Compound  Space group  System  Theory  Remark  Result  observed
cubic GaLi3  No. 225  -  PBE  -  density of electronic states g(E) within roughly 0.2 eV on either side of the Fermi level 0.401 states/eV per atom; avg. Fermi velocity vF 8.071 10⁵ m/s; G_Hill 16.45 GPa; polycrystalline Young's modulus (Hill) 41.07 GPa; C11 35.67 GPa; C12 22.97 GPa  -
Mg2Zn2Si4P3N5  P1  +1% uniaxial strain along [100]  PBE  -  electron effective mass 0.60 m₀  -
Si4GeSn3  Cmm2  +1.6% biaxial strain in the (001) plane  r²SCAN  -  a-axis length 8.370 Å; b-axis lattice constant 8.480 Å; c-axis length 5.855 Å; ρ_calc 4.324 g/cm^3; average nearest-neighbour interatomic distance 2.507 Å; distance from germanium to the closest atom in its first coordination shell 2.474 Å  -
wurtzite boron phosphide  -  +1% biaxial strain parallel to (0001), zero out-of-plane strain  LDA  -  electron effective mass 0.33 m₀  unstrained BP (zincblende, F-43m): electron mass 0.67 m_e (300 K)
rhombohedral lithium gallium selenide  No. 160  -  PBEsol  -  V/N 23.1 Å³/atom  LiGaSe2 (Pna21): volume 22.98 Å³/atom (diffraction)
orthorhombic PdNi4  No. 71  -  PBEsol  -  magnetic moment per atom 0.60 Bohr magnetons per atom  -
Cs2ZnSeSO6  R-3m  +1% biaxial strain in the (0001) plane  PBEsol  -  out-of-plane strain normal to (0001) -1.126 %  -
cubic manganese sulfide  No. 225  -  PBEsol  not the ground state  V/N 15.2 Å³/atom  volume 17.82 Å³/atom (diffraction)
cubic NbNa3Se4  No. 217  -  PET-OMat-S (machine-learned potential)  -  V/N 26.7 Å³/atom  -
Mg4WSiO8  P3m1  on the lattice of Mg4GeSiO8  HSEsol  -  calculated VBM–CBM gap 0.00 eV  -
orthorhombic AgNi3  No. 65  -  PBE  -  lowest optical phonon frequency at Γ (imaginary shown as negative) 98.35 cm^-1  -
trigonal Ta2Si3C5  No. 156  -  WC  doubtful: it includes the strain energy of another functional's geometry  formation energy from the elements -0.03 eV/atom  -
tetragonal PtOS  No. 129  -  WC  without LO-TO splitting  highest phonon wavenumber at q = 0 (without LO–TO splitting) 424 cm^-1  -
trigonal ScGe2GaTe5  No. 156  biaxial ε∥ = +1%, (0001) plane  LDA  -  density of electronic states g(E) within roughly 0.2 eV on either side of the Fermi level 0.414 states/eV per atom  -
rhombohedral manganese metagermanate  No. 161  -  PBEsol  -  formation energy from the elements -1.55 eV/atom  -
monoclinic Zr2W3Si4  No. 12  -  PBEsol  -  density of electronic states g(E) within roughly 0.2 eV on either side of the Fermi level 0.562 states/eV per atom  -
ZnTe  F-43m  +1% biaxial strain in the (001) plane  SevenNet-0 (machine-learned potential)  -  E_strained − E_unstrained 0.824 meV/atom; average in-plane normal stress (+ tensile, − compressive) 0.444 GPa  -
cubic Ta4GeC3  No. 215  -  vdW-DF-cx  doubtful: it includes the strain energy of another functional's geometry  formation energy from the elements 0.16 eV/atom  -
monoclinic V4Fe3CrO16  No. 5  -  PBE+U  -  V/N 12.6 Å³/atom  -
orthorhombic silica  No. 33  -  HSE06@PBE  -  calculated lowest direct bandgap 7.461 eV  SiO2 (P42/mnm): optical gap 8.75 eV (single crystal, 290 K, optical absorption threshold)
orthorhombic Ga2InP3  No. 44  biaxial ε∥ = -1%, (001) plane  HSE06@PBE  -  calculated lowest direct bandgap 2.150 eV  -
cubic Cd3Pd  No. 221  +3% strain along [001], no Poisson relaxation  vdW-DF2  -  lowest optical phonon frequency at Γ (imaginary shown as negative) 58.44 cm^-1  -
orthorhombic Eu2Si5N8  No. 31  -  PBE+U  -  maximum local spin moment 6.740 μ_B  ordered moment 7 μB (for Eu, 4.5 K, saturation magnetisation at 5 T)
Ta4CrC5  R-3m  -  PBEsol  -  spin polarization P close to the Fermi level 14.88 %; maximum local spin moment 1.733 μ_B  -
trigonal Sc3C2Cl  No. 164  -  PET-OMAD-S (machine-learned potential)  -  G_Hill 71.12 GPa; polycrystalline Young's modulus (Hill) 172.6 GPa; C11 229.5 GPa; C12 54.93 GPa; C13 43.91 GPa; C33 170.8 GPa  -
rhombohedral Mg2PBr  No. 160  -  SevenNet-0+D3(BJ) (machine-learned potential)  -  V/N 25.7 Å³/atom  -
monoclinic VTaO5  No. 6  at 10 GPa  r²SCAN  -  hole effective mass (harmonic mean over directions) 1.748 m₀  -
tetragonal barium peroxide  -  +2% strain applied along the [100] axis  WC  -  electron effective mass 0.55 m₀  -
orthorhombic Al5B2P7  No. 44  -  PBEsol  -  formation energy from the elements -0.38 eV/atom  -
monoclinic Ga3AsP2O12  No. 5  biaxial ε∥ = +0.8%, (100) plane  PBEsol  -  E_strained − E_unstrained 0.416 meV/atom; average in-plane normal stress (+ tensile, − compressive) 0.616 GPa  -
cubic lead metasilicate  No. 221  at the lattice parameters of PbGeO3  LDA  -  incompressibility 143 GPa  unstrained PbSiO3 (P2/c): bulk modulus 52 GPa (synchrotron X-ray diffraction in a diamond anvil cell with helium)
orthorhombic PtZrSi  No. 62  shear strain of +1.8% between the [001] and [010] directions  HSE06  -  calculated VBM–CBM gap 0.00 eV  -